DFT results

Compound	Symmetry	Case	Theory	Remark	Result	experiment
tetragonal RbLi2CrO4	I-42m, tetragonal	no spin	vdW-DF-cx	doubtful: it includes the strain energy of another functional's geometry	ΔE vs. ferromagnetic start 247.5 meV per Cr atom	-
orthorhombic Hf3GeO	Cmcm, orthorhombic	-	r2SCAN+rVV10	-	reflectance at 589 nm 49.62 %; n(589 nm) 3.146; k at 589 nm 2.791; n(193 nm) 1.863; k at 193 nm 1.833	-
orthorhombic ordered SrSe0.25Te0.75	Cmmm, orthorhombic	+2.4% uniaxial strain along [100]	MVS	-	directional harmonic mean hole mass ⟨1/m_h*⟩⁻¹ 0.460 mₑ	-
triclinic PbCd2ZnSe4	P1, triclinic	P1 order with 58% unlike pairs	DFT (r2SCAN)	-	heat of formation -0.67 eV per atom	-
Al3SiCP2N	P1	-	hybrid DFT (HSE06)	-	theoretical band gap E_g 0.57 eV	-
B6NP5	Pmm2	+1.5% biaxial strain in the (001) plane	PET-MAD-S 1.6 (machine-learned potential)	-	strain energy E_s 5.902 meV atom⁻¹; average in-plane normal stress (+ tensile, − compressive) 5.769 GPa	-
V5CdC2	Immm	-	hybrid DFT (HSE06)	-	theoretical band gap E_g 0.00 eV	-
rock-salt AlN	-	-2% uniaxial strain along [110]	WC	-	theoretical direct gap E_g,dir 5.906 eV	AlN (F-43m): smallest direct gap 5.93 eV (film, spectroscopic ellipsometry)